First-principles data

According to HSE03, CaNi2AgZn2 [P-3m1] (on the lattice of CaAu2AgZn2) has a computed band gap of 0.00 eV. According to MACE-MPA-0 (machine-learned potential), Ta2AlGaB2 [Pm] has a highest zone-centre vibration of the computed cell of 726.4 cm⁻¹ and an energy of mixing from TaAlB and TaGaB in the Cmcm structure of -4.982 meV/atom. According to MACE-MPA-0 (machine-learned potential), Ta2V3Ni [R-3m] has a volume of 14.7 Å³ per atom. According to MACE-MPA-0 (machine-learned potential), PdCu4 [I4/m] (+2.25% axial strain along [001] at fixed cross-section) has a lowest optical phonon at the zone centre (negative if imaginary) of 125.0 cm⁻¹. At the GGA-PBEsol level, CaTi2Pt2 [I4/mmm] shows an elastic constant C33 of 172.9 GPa, an elastic constant C44 of 38.91 GPa, a Poisson's ratio (Hill average) of 0.346, a longitudinal speed of sound in a polycrystal of 4.523 km/s, a transverse speed of sound in a polycrystal of 2.193 km/s and an elastic Debye temperature of 271.8 K. At the r²SCAN+D3(BJ) level, SrCdAsI [R-3m] ((0001) biaxial strain, ε = +2%) shows a lattice constant a of 4.599 Å, a lattice constant c of 43.36 Å, a density of 5.042 g/cm³, a mean distance to the nearest neighbour of 3.010 Å, a shortest distance from Cd to its first shell of neighbours of 2.783 Å and a longest distance from Cd to its first shell of neighbours of 2.786 Å. At the HSE level, Sr2Au2ZnSi5 [Amm2] ([100] axis strained uniaxially by +1%) shows a density of states within about 0.2 eV of the Fermi level of 0.318 states/eV per atom. According to LDA, YMnFeGe2 [I-4m2] (remark: doubtful: the result may owe much to the strain of another method's geometry) has a net magnetic moment of 0.72 μB per atom. At the SevenNet-l3i5 (machine-learned potential) level, CoNiW2Sb4 [P-3m1] (remark: doubtful: it relaxed to a cell whose proportions differ from the given one's by over 8%) shows a volume of 19.0 Å³ per atom. According to HSE06+D3, PtN2O2 [R-3m] (at 2 GPa) (remark: without LO-TO splitting) has a highest zone-center phonon frequency of 2572 cm⁻¹. At the r²SCAN level, GaAl4As4Sb [Imm2] shows a density of 4.127 g/cm³, a mean distance to the nearest neighbour of 2.487 Å, a lattice constant a of 4.087 Å, a lattice constant b of 4.089 Å, a lattice constant c of 28.85 Å and a mean distance from the Ga site to its 4 nearest neighbours of 2.478 Å. According to HSE, molybdenum phosphide (MoP) [Cmcm] has a volume of 13.7 Å³ per atom. When MoP (P-6m2) is measured, the volume is 14.35 Å³/atom (diffraction). According to PET-OMAD-S (machine-learned potential), Ru5Cu3 [P-6m2] has an elastic constant C44 of 88.15 GPa, a Poisson's ratio (Hill average) of 0.288, a longitudinal speed of sound in a polycrystal of 5.846 km/s, a transverse speed of sound in a polycrystal of 3.189 km/s and an elastic Debye temperature of 452.5 K. According to r²SCAN, LaCoCu2 [R3m] (remark: without LO-TO splitting) has a highest zone-center phonon frequency of 245 cm⁻¹. According to GGA-PBEsol, CsHS [R3m] has a mean electronic relative permittivity of 2.974, a long-wavelength refractive index (mean over directions) of 1.725 and a birefringence (extraordinary less ordinary index) of -0.094. According to PET-OMat-S (machine-learned potential), Ga3AlN2As2 [P3m1] has a volume of 16.9 Å³ per atom. At the HSE level, SrLa2Ga3 [P4/mmm] (remark: without LO-TO splitting) shows a highest zone-center phonon frequency of 135 cm⁻¹. At the GGA-PBEsol level, ordered AlP0.8As0.2 [I-4m2] shows a lowest optical phonon at the zone centre (negative if imaginary) of 83.62 cm⁻¹, a mean electronic relative permittivity of 8.557, a mean lattice thermal conductivity at 300 K of 40.34 W/(m K), a lattice thermal conductivity across the c axis at 300 K of 47.69 W/(m K), a mean lattice thermal conductivity at 300 K with a single isotope of each element of 40.34 W/(m K) and a long-wavelength refractive index (mean over directions) of 2.925. According to GGA-PBEsol, V3Nb3Pt2 [R32] (remark: without LO-TO splitting) has a highest zone-center phonon frequency of 289 cm⁻¹. At the optB88-vdW level, MoNbPd4 [Pmmm] (remark: doubtful: it includes the strain energy of another functional's geometry) shows a formation energy of -0.27 eV per atom. According to TPSS, NaAg2AlF6 [Fm-3m] has a computed band gap of 2.31 eV. According to rev-vdW-DF2, TiNiGe [Pnma] ((001) biaxial strain, ε = +1.5%) has an energy relative to the unstrained cell of 4.777 meV/atom and a mean in-plane stress, positive in tension of 3.769 GPa. At the BEEF-vdW level, Cd2HfSnO6 [R3] shows a volume of 13.1 Å³ per atom. According to SOGGA, K3NaMoWO8 [P3m1] ([11-20] axis strained uniaxially by -0.5%) has an energy relative to the unstrained cell of 0.092 meV/atom and a uniaxial stress, positive in tension of -0.191 GPa. According to N12-SX, MgLaCuZn [F-43m] (lattice parameters set to MgScCuZn values) has a computed band gap of 0.00 eV. At the r²SCAN level, Mg2HgO3 [P42/mmc] shows a density of 4.863 g/cm³, a mean distance to the nearest neighbour of 2.025 Å, a lattice constant a of 5.798 Å, a lattice constant c of 6.038 Å and a mean distance from the Hg site to its 4 nearest neighbours of 2.223 Å. At the GGA-PBEsol level, TlAgS [P-6m2] shows a volume of 23.2 Å³ per atom. At the HSE level, Zn2HfTiO6 [R3] shows a volume of 10.9 Å³ per atom. At the r²SCAN level, InScAl2Sb4 [I-4] (lattice parameters set to InGaAl2Sb4 values) shows a lowest optical phonon at the zone centre (negative if imaginary) of 39.95 cm⁻¹. At the r²SCAN level, LiTa3O8 [Cm] shows a formation energy of -2.96 eV per atom. According to LDA, SbInSe3 [R3c] (remark: doubtful) has a mean electronic relative permittivity of 17.51 and a long-wavelength refractive index (mean over directions) of 4.185. According to PET-OMAD-S (machine-learned potential), MgZnSe2 [Pmn21] (remark: doubtful: it relaxed to a cell whose proportions differ from the given one's by over 8%) has a bulk modulus of 43 GPa.